[SevenNet-l3i5+D3(BJ) (machine-learned potential)] HgZnSSe (space group R3m, #160): cell volume per atom = 24.1 A^3/atom
[GW (G0W0 from PBE)] InGaN2 (space group P3m1): calculated E_gap = 0.98 eV; vs experimental value: In0.5Ga0.5N (alloy, wurtzite, P63mc): band gap = 1.75 eV (film, 295 K, optical absorption)
[GGA-PBE] BaSrRuSnO6 (space group I-4, #82): cell volume per atom = 13.6 A^3/atom
[WC] CaGa5 (space group F-43m, #216), pressurized to 2 GPa: DOS at the Fermi level = 0.588 states/eV per atom
[GGA-PBEsol] HfZr3Ti2N6 (space group P-3m1, #164), uniaxial [11-20] strain of +3%: cell volume per atom = 11.1 A^3/atom
[HSEsol] SrH2 (space group Fm-3m, #225): calculated direct band gap = 3.812 eV
[PET-MAD-S 1.6+D3(BJ) (machine-learned potential)] Sc5YN6 (space group C2/m): E_f = -2.24 eV atom⁻¹
[PBE+D4] Al2SeS (space group R3m, #160): direction-averaged hole mass m_h (harmonic mean) = 0.478 m₀
[vdW-DF-C09] MgGeN2 (space group R-3m), +2% biaxial strain in the (0001) plane: min. optical phonon freq. at Γ (imag. as negative) = 212.2 1/cm
[GGA-PBEsol] In4P2NSb (space group R3m, #160), (0001) in-plane biaxial strain of +0.5%: cell volume per atom = 24.9 A^3/atom
[r²SCAN] Ga2AlSbAs2 (space group Cm, #8), biaxially strained by +2% in the (001) plane, cell otherwise fixed: average nearest-neighbour interatomic distance = 2.514 angstrom, distance from aluminum to the closest atom in its first coordination shell = 2.497 angstrom, maximum distance from Al to its first-shell neighbors = 2.686 angstrom
[rev-vdW-DF2] SnGeSeTe (space group Pmn21, #31): cell volume per atom = 27.8 A^3/atom